Simulation summary

| crystal | symmetry | case | measured | method | remark | result |
|---|---|---|---|---|---|---|
| Hg2ZnRb3Cs3Te3 | Imm2, orthorhombic | - | - | PBEsol | doubtful | electron effective mass 0.32 mₑ |
| ordered ZnAl1.5In0.5O4 | R-3m, rhombohedral | - | - | DD-r²SCANH | - | calculated bandgap energy 6.07 eV |
| La2TeH4 | R-3m, rhombohedral | - | - | MACE-MPA-0 (machine-learned potential) | without LO-TO splitting | highest Γ-point phonon frequency 998 1/cm |
| CoLi2Sr2O2S2 | I4/mmm, tetragonal | uniaxially strained by +0.75% along [001] | - | HSE06 | - | net magnetization 0.30 Bohr magnetons per atom |
| ordered Sc0.5Ga0.5N | R-3m, rhombohedral | uniaxially strained by +0.8% along [11-20] | - | HSE06 | - | calculated bandgap energy 2.62 eV |
| Zn2PbSnS4 | P2/m | - | - | PBEsol | - | Hill shear modulus 23.90 GPa; Young's modulus E in the Hill approximation 64.89 GPa; frequency of the highest optical mode at Γ in the computed cell 273.7 1/cm; Poisson's ratio ν_H in the Hill approximation 0.358; polycrystalline longitudinal sound velocity 4.210 km/s; v_t (polycrystal) 1.982 km/s |
| HfP2 | P4/nmm, tetragonal | - | - | r2SCAN | - | DOS near E_F (about ±0.2 eV) 0.310 states/eV per atom |
| Ta4Al3GaB4 | Cm | - | - | SCAN | - | DOS near E_F (about ±0.4 eV) 0.337 states/eV per atom |
| AgCaSCl | R3m, rhombohedral | - | - | LDA | - | calculated lowest direct bandgap 1.478 eV |
| HfTaW4C4 | P2/m | - | - | r2SCAN | - | polycrystalline longitudinal sound velocity 5.785 km/s; v_t (polycrystal) 3.108 km/s; Debye temperature Θ_D from the average sound velocity 449.9 K |
| CdNaAgSiS4 | I-4, tetragonal | in the AgCuCdSiS4 lattice | - | PBEsol | - | frequency of the lowest Γ-point optical mode (negative values denote imaginary frequencies) -35.32 1/cm; orientationally averaged electronic relative permittivity ε_r,∞ 5.831; polarization-averaged long-wavelength refractive index 2.415; birefringence (n_e − n_o) -0.086 |
| Pb5SnSiC | I-4, tetragonal | - | - | vdW-DF-cx | - | ΔE_f 0.70 eV per atom |
| α-WP2 | - | (100)-plane biaxial strain: -1.5% | unstrained WP2 (C2/m): volume 14.60 Å³/atom (diffraction) | rMS-RPBEl | - | atomic volume 14.3 Å³ per atom |
| Ta3AsP2 | P-6m2 | - | - | HSE06 | without LO-TO splitting | highest Γ-point phonon frequency 403 1/cm |
| Ta2VB2 | P4/mbm, tetragonal | in the VMo2B2 lattice | - | HISS+SOC | - | calculated bandgap energy 0.00 eV |
| cubic MgO2 | - | uniaxial ε_[001] = +3%, ε_⊥ = 0 | - | PBEsol | - | frequency of the lowest Γ-point optical mode (negative values denote imaginary frequencies) 211.1 1/cm |